Simulation summary

PET-OMat-S (machine-learned potential) gives fluorite-type CoSi2 (Fm-3m) (at 12 GPa) (remark: without LO-TO splitting) a highest Γ-point phonon frequency of 367 1/cm.
DFT-LDA gives ZnCdPbO3 (P4mm) (at 3 GPa) a DOS within ~0.4 eV of E_F of 0.071 states/eV per atom.
r2SCAN+D4 predicts that BaSrCuO3 (Imm2) (-2.25% biaxial strain in the (001) plane) has a DOS within ~0.2 eV of E_F of 0.117 states/eV per atom.
As measured, Co (P63/mmc) has a volume of 11.08 Å³/atom (diffraction). PET-OMat-S (machine-learned potential) gives hcp Co a V/N of 10.8 Å³ per atom.